Cs3As2Cl9 (space group P-3m1), Rb substituting for Cs (site 2 of 2), 1 in 6 by DFT-HSE06 -> lattice constant a 7.567 Å, lattice constant c 9.059 Å, mean distance from the doped site to its 12 nearest neighbours 3.721 Å, change in volume per atom -0.988 %
Ga₂Al₂Pd₂Sc₃ (space group No. 6) by TPSS -> density of states within about 0.4 eV of the Fermi level 0.576 states/eV per atom
Zn₃HfMg₂(110) surface (space group No. 123), film thickness 8.9 Å by DFT-HSE06 (remark: doubtful: it includes the strain energy of another functional's geometry) -> surface energy 1.07 J/m2
AuPd₃Ca₂ (space group No. 166) by vdW-DF2 -> density of states within about 0.4 eV of the Fermi level 0.430 states/eV per atom
RhSc₂GeSi(010) surface (space group No. 12), film thickness 8.0 Å by r²SCAN+SOC -> work function 4.12 eV
wurtzite BeO (space group P63mc), Si substituting for Be, 1 in 24 by DSH (remark: doubtful) -> theoretical widest gap near the Fermi level 5.938 eV [measured: undoped BeO (wurtzite, P63mc): band gap 10.6 eV]
Cu₂Pt₃W(101) surface (space group No. 123), film thickness 8.0 Å by PET-OMat-S (machine-learned potential) -> surface energy 1.98 J/m2
GaCr₄AuS₈ (space group No. 216) by HSEsol (remark: not the ground state) -> largest spin moment on one atom 2.916 μB